crystal & space group & system & theory & volume [Å³ per atom] & expt. \\
\hline
CoCu$_{3}$Al$_{3}$ & R3m, no. 160 & biaxially strained by +1.2% in the (0001) plane & MACE-MPA-0 (machine-learned potential) & 13.2 & - \\
Au$_{4}$NCl & I$\bar{4}$m2, no. 119 & at 4 gigapascals & DFT-PBEsol & 17.3 & - \\
Sn2SSe3 & P3m1 & at 3 GPa & PBE+D3(BJ) & 22.9 & - \\
La$_{3}$In & P6$_{3}$/mmc, no. 194 & biaxially strained by -3.6% in the (10$\bar{1}$0) plane & DFT-PBEsol & 29.8 & unstrained La3In (Pm-3m): volume 32.88 Å³/atom (diffraction) \\
CaF2-type cobalt disilicide & - & biaxially strained by +0.8% in the (110) plane & PET-MAD-S 1.6 (machine-learned potential) & 12.6 & unstrained CoSi2 (Fm-3m): volume 12.87 Å³/atom (diffraction) \\
ordered Mg$_{0.5}$Zn$_{0.5}$WO$_{4}$ & P2, no. 3 & - & DFT-PBE & 11.4 & - \\
ordered Mg$_{0.6}$Zn$_{0.4}$O & R$\bar{3}$m, no. 166 & - & DFT-PBEsol & 9.5 & - \\
Nb$_{2}$Cr$_{2}$CN & P4mm, no. 99 & biaxially strained by -2.25% in the (001) plane & DFT (r2SCAN) & 10.9 & - \\
BaHfO$_{2}$ & R3m, no. 160 & - & SevenNet-0 (machine-learned potential) & 20.5 & - \\
Sr$_{2}$TiRuS$_{6}$ & I4/m, no. 87 & - & DFT-PBE & 20.5 & - \\
EuCd2As2 & P-3m1 & - & DFT-PBEsol & 24.0 & - \\
Ni$_{10}$Zn$_{3}$Si$_{3}$ & Amm2, no. 38 & - & DFT-PBEsol & 10.9 & - \\